| Crystal | Symmetry | System | Theory | Result | experimental value |
|---|---|---|---|---|---|
| Ba2Sr2BeO5 | P-1, #2 | - | r2SCAN meta-GGA | density 4.99 g/cm³; energy above competing phases 146 meV/atom; cohesive energy 5.34 eV/atom | - |
| Cs4SiTe4 | P-43n | - | SCAN | density 4.04 g/cm³ | - |
| molybdenum sesquioxide | Pbcn, #60 | double counting: following, bands: r2scan, kelvin: 600 | r2SCAN+DMFT at 600 K, paramagnetic | paramagnet's largest lasting local moment along one axis by DMFT 2.61 μB; largest instantaneous local moment along one axis by DMFT 2.82 μB | - |
| Li3Mn4CuP4 | P-42m, #111 | - | r2SCAN meta-GGA | largest atomic moment 3.88 μB; magnetisation 0.00 T; lead of parallel spins over the best other order -520 meV per magnetic atom | - |
| Fe3Co4Al | P4/mmm, #123 | - | r2SCAN meta-GGA | shear modulus 121 GPa; Young's modulus 304 GPa | - |
| zirconium trisulfide | P2_1/m, #11 | - | r2SCAN+rVV10 | volume 20.9 Å³ per atom | - |
| Ta2Se3 | P2_1/m, #11 | - | r2SCAN+rVV10 | volume 19.9 Å³ per atom | - |
| NaFe5O8 | P4332 | - | r2SCAN+U | bulk modulus 179 GPa | - |
| boron diselenide | Pnma, #62 | - | r2SCAN meta-GGA | volume 27.6 Å³ per atom | - |
| Cr3S4 | Fd-3m, #227 | - | r2SCAN meta-GGA | volume 18.2 Å³ per atom | Cr3S4 (C2/m): volume = 15.71 Å³/atom (diffraction) |
| TiMn2Rh | P4/mmm | - | r2SCAN meta-GGA | density 7.58 g/cm³; energy above competing phases 23 meV/atom; cohesive energy 4.58 eV/atom; states at Fermi level 0.39 per eV per atom | - |
| W3O5 | Cmcm | - | r2SCAN meta-GGA | theoretical band gap 0.00 eV | - |
| Cs4LiMgFe2(CN)12(10-14) surface | R-3m, #166 | - | r2SCAN meta-GGA | surface energy 0.27 J/m² | - |
| YBiIrO5 | P2_1/c, #14 | - | r2SCAN+rVV10 | density 9.23 g/cm³; energy above competing phases 120 meV/atom; cohesive energy 5.51 eV/atom | - |
| In2MoO3 | P3, #143 | - | r2SCAN meta-GGA | volume 17.9 Å³ per atom | - |
| MgZr2SnO6 | R-3, #148 | - | r2SCAN+rVV10 | density 4.84 g/cm³; energy above competing phases 141 meV/atom; cohesive energy 6.47 eV/atom | - |